{"compound": "Ge2Sb2S5", "space_group": "No. 8", "method": "DFT-PBEsol", "volume per atom [Å³/atom]": 22.4}
{"compound": "CuAgCr2Ti2S8", "space_group": "Imm2", "system": "+1% uniaxial strain along [100]", "method": "DFT-PBEsol", "volume per atom [Å³/atom]": 17.6}
{"compound": "BaSrTi2O6", "space_group": "No. 123", "system": "ε_biax = -3% in the (110) plane", "method": "PET-MAD-S 1.6 (machine-learned potential)", "volume per atom [Å³/atom]": 11.8}
{"compound": "AlB7P8", "space_group": "No. 44", "system": "under an applied pressure of 1.5 GPa", "method": "PBE+D3(BJ)", "volume per atom [Å³/atom]": 15.4}
{"compound": "TaNbPt6", "space_group": "No. 123", "method": "PET-OMat-S (machine-learned potential)", "volume per atom [Å³/atom]": 16.0}
{"compound": "SnGeTe2", "space_group": "No. 31", "method": "DFT (LDA)", "volume per atom [Å³/atom]": 27.9}
{"compound": "GeHfO4", "space_group": "No. 113", "method": "DFT-PBEsol", "volume per atom [Å³/atom]": 10.9, "experiment": "GeHfO4 (I41/a): volume = 10.34 Å³/atom (diffraction)"}
{"compound": "high quartz (SiO2)", "system": "ε_biax = -0.5% in the (0001) plane", "method": "Vashishta (force field)", "volume per atom [Å³/atom]": 13.2, "experiment": "unstrained SiO2 (P6222): volume = 13.23 Å³/atom (diffraction)"}